Calculated properties

## Heusler NbCo2Al (Fm-3m)
r2SCAN results
density of states N(E) averaged over approximately EF ± 0.2 eV: 0.211 states/eV per atom
mean Fermi velocity ⟨vF⟩: 4.539 10⁵ m/s
DOS spin polarization near EF: 99.97 %
highest spin magnetic moment among all atomic sites: 1.187 μ_B
experiment: ordered moment 0.67 μB (for Co)

## rhombohedral Al3CoTa2 (R-3m)
LDA results
density of states N(E) averaged over approximately EF ± 0.2 eV: 0.766 states/eV per atom

## tetragonal Ir2BaP2 (I4/mmm), at the lattice parameters of BaIr2As2
HSE06 results
density of states N(E) averaged over approximately EF ± 0.2 eV: 0.432 states/eV per atom

## trigonal SnIn2Rh2 (P-3m1)
BLYP results
density of states N(E) averaged over approximately EF ± 0.2 eV: 0.675 states/eV per atom
shear modulus (VRH average): 30.38 GPa
Young's modulus E in the Hill approximation: 81.24 GPa
elastic stiffness constant C11: 115.9 GPa
elastic stiffness constant C12: 59.11 GPa
elastic stiffness constant C13: 66.66 GPa

## orthorhombic Ga3SbNAs3 (Pmm2)
r²SCAN+SOC results
density of states N(E) averaged over approximately EF ± 0.2 eV: 0.396 states/eV per atom

## B19 RhMo (Pmma), +2.4% strain along [010], no Poisson relaxation
r2SCAN results
density of states N(E) averaged over approximately EF ± 0.2 eV: 0.796 states/eV per atom
mean Fermi velocity ⟨vF⟩: 5.025 10⁵ m/s
uniaxial stress σ (positive in tension): 11.52 GPa

## tetragonal GaZr2Sb3 (P-4m2), shear strain of +2.4% between the [100] and [001] directions
TPSS results
density of states N(E) averaged over approximately EF ± 0.2 eV: 0.373 states/eV per atom

## hexagonal Ga2Ag3Dy (P6/mmm), at the lattice parameters of DyCu3Ga2
r2SCAN results
remark: doubtful
density of states N(E) averaged over approximately EF ± 0.2 eV: 1.159 states/eV per atom
DOS spin polarization near EF: -67.40 %

## trigonal V6CN2 (P-31m), at the lattice parameters of Ta6CN2
MS-PBEl results
density of states N(E) averaged over approximately EF ± 0.2 eV: 0.744 states/eV per atom

## tetragonal LaNiGe2Sn (I4mm), at the lattice parameters of LaPtGe2Sn
PBEsol results
density of states N(E) averaged over approximately EF ± 0.2 eV: 0.298 states/eV per atom

## cubic Al3Co5 (Im-3m)
PBEsol results
density of states N(E) averaged over approximately EF ± 0.2 eV: 1.120 states/eV per atom
DOS spin polarization near EF: -37.64 %
shear modulus (VRH average): 72.16 GPa
Young's modulus E in the Hill approximation: 192.4 GPa
elastic stiffness constant C11: 230.7 GPa
elastic stiffness constant C12: 172.4 GPa

## trigonal MoSn2S3Te3 (P3m1)
HSE12s results
density of states N(E) averaged over approximately EF ± 0.2 eV: 0.286 states/eV per atom

## monoclinic GeTaSi2C3Sn (Cm)
r2SCAN results
density of states N(E) averaged over approximately EF ± 0.2 eV: 0.348 states/eV per atom

## hcp Au (P63/mmc)
HSE12s results
density of states N(E) averaged over approximately EF ± 0.2 eV: 0.243 states/eV per atom
mean Fermi velocity ⟨vF⟩: 15.75 10⁵ m/s

## CrB-type tantalum monoboride, (001) in-plane biaxial strain of -0.8%
TM results
density of states N(E) averaged over approximately EF ± 0.2 eV: 0.203 states/eV per atom
mean Fermi velocity ⟨vF⟩: 6.648 10⁵ m/s
E(ε) − E(0): 2.887 meV atom⁻¹
average in-plane stress (σxx + σyy)/2 (tensile > 0): -5.291 GPa

## hexagonal PtZrGe (P63mc)
r2SCAN results
density of states N(E) averaged over approximately EF ± 0.2 eV: 0.243 states/eV per atom
relative energy vs. the F-43m polymorph: 84.25 meV atom⁻¹